Computed values

## NbN (Fm-3m)
PBE+SOC results
V/N: 11 Å³ per atom
expt.: volume 10.47 Å³/atom (diffraction)

## La2FeAlO6 (P4/mmm), at 20 GPa
GGA-PBEsol results
magnetization M: 0.2 μ_B/atom

## GeSi2 (Imma, orthorhombic)
GGA-PBEsol results
Voigt–Reuss–Hill shear modulus: 57.97 GPa
E_VRH: 141.8 GPa

## NaBiO2 (C2/c), +1.5% uniaxial strain along [001]
MACE-MPA-0 (machine-learned potential) results
E_strain: 1.185 meV/atom
uniaxial stress (+ tensile, − compressive): 1.580 GPa

## NaSSbTe (Pmm2, orthorhombic)
GGA-PBE results
density: 4.630 g/cc
average nearest-neighbor distance ⟨dNN⟩: 2.822 Å
a: 4.296 Å
lattice parameter b: 5.739 Å
lattice parameter c: 13.29 Å
average distance from the Sb site to the atoms in its nearest-neighbour shell: 2.968 Å

## Ir
LAK results
V/N: 15 Å³ per atom
expt.: volume 14.15 Å³/atom (diffraction)

## LuO3Y (P3m1, trigonal)
r²SCAN results
V/N: 13 Å³ per atom

## Na2NiO2 (I4/mmm, tetragonal)
AM05 results
calculated Eg: 0.7 eV

## BiTh (Pm-3m, cubic), lattice fixed to that of ThSb
GGA-PBEsol results
near-Fermi-level density of states (DOS, window half-width ≈ 0.2 eV): 0.974 states/eV per atom
mean magnitude of the group velocity on the Fermi surface: 4.118 10⁵ m/s

## AgAl (P-6m2, hexagonal)
SCAN results
calculated Eg: 0.0 eV

## GeW (P2_13, cubic)
GGA-PBEsol results
near-Fermi-level density of states (DOS, window half-width ≈ 0.2 eV): 0.617 states/eV per atom

## ordered SnSe0.5Te0.5 (Amm2, orthorhombic), +3% (001) biaxial strain
rev-vdW-DF2 results
a: 4.579 Å
lattice parameter b: 4.525 Å
lattice parameter c: 12.02 Å
density: 5.919 g/cc
average nearest-neighbor distance ⟨dNN⟩: 2.819 Å
d_min(Te–first shell): 2.928 Å

## Ba3CaBr8 (Pm-3m)
PET-MAD-S 1.6+D3(BJ) (machine-learned potential) results
E_f: -2.7 eV per atom

## Ag3Sb (Pmmn), -1% biaxial strain in the (010) plane
GGA-PBE results
V/N: 20 Å³ per atom
expt.: unstrained Ag3Sb (Pmmn): volume 19.03 Å³/atom (diffraction)

## Cs2NaInF6 (Fm-3m)
GGA-PBEsol results
V/N: 17 Å³ per atom
expt.: volume 17.65 Å³/atom (diffraction)

## KLuS2 (R-3m), at 0.5 GPa
LDA results
V/N: 23 Å³ per atom
expt.: KLuS2 (R-3m) at ambient pressure: volume 24.61 Å³/atom (301 K, diffraction)